Computed values

Formula	Space group	Method	Volume [Å³/atom]	measured
cubic boron antimonide (BSb)	F-43m	DFT (PBEsol)	17.8	-
α-bismuth triselenide	-	PET-OMATPES (a learned potential that was trained on r²SCAN), at its own relaxed structure and not DFT's	30.3	volume 28.38 Å³/atom (diffraction)
rock-salt lead(II) selenide	-	DFT (PBEsol)	28.3	volume 28.67 Å³/atom (298 K, diffraction)
cubic Laves phase Al₂Lu	-	vdW-DF-cx	18.9	-
CsCl-type HfRh	-	BLYP	18.2	volume 16.80 Å³/atom (diffraction)
2H-MoSe2	P63/mmc	r²SCAN+D4	21.1	-
cubic barium nickel tungstate (Ba₂NiWO₆)	Fm-3m	r²SCAN0	13.0	volume 13.11 Å³/atom (diffraction)
half-Heusler HfPdSn	-	OFR2	20.7	volume 20.83 Å³/atom (diffraction)
orthorhombic O₂₁Se₆Sr₄V₂	Fdd2	vdW-DF3-opt2	14.7	volume 14.90 Å³/atom (296 K, diffraction)
trippkeite copper(II) metaarsenite	-	r²SCAN, at 300 K with vibrations	15.2	volume 14.69 Å³/atom (diffraction)
AlB2-type HfB2	P6/mmm	PET-MAD (a learned potential that was trained on r²SCAN), at its own relaxed structure and not DFT's	9.8	volume 9.90 Å³/atom (diffraction)
orthorhombic BaHgSe₂	Pmc2₁	RPBE	34.3	volume 30.76 Å³/atom (153 K, diffraction)
rhombohedral potassium iodate	R3m	r²SCAN+D3	17.4	KIO3 (P1): volume 17.76 Å³/atom (diffraction)
hexagonal Pb₃Y₅	P6₃/mcm	DFT-LDA	27.5	-
LaPd2As2	I4/mmm	r²SCANh	19.4	-
CInZr₂ MAX phase	-	PBEsol, at 300 K with vibrations, on the crystal relaxed again in that	18.1	-
fluorite-type LaH2	Fm-3m	HSEsol	14.7	volume 15.09 Å³/atom (diffraction)
alpha-cuprous azide	-	DFT (PBE)	19.3	-
dwornikite (NiSO₄·H₂O)	-	DFT-LDA	8.9	volume 9.49 Å³/atom (113 K, diffraction)
monoclinic KLuW	-	HSE06 hybrid DFT	13.0	volume 12.78 Å³/atom (293 K, diffraction)
Ba2SmInSe5	Cmc21	vdW-DF2	33.5	volume 29.67 Å³/atom (153 K, diffraction)
orthorhombic trichromium dicarbide	-	HSE06+D3	8.9	volume 8.98 Å³/atom (diffraction)
θ-copper dialuminide	-	r²SCAN, at 300 K with vibrations	14.6	volume 14.96 Å³/atom (diffraction)
cubic In₃La	Pm-3m	revTPSS	26.0	-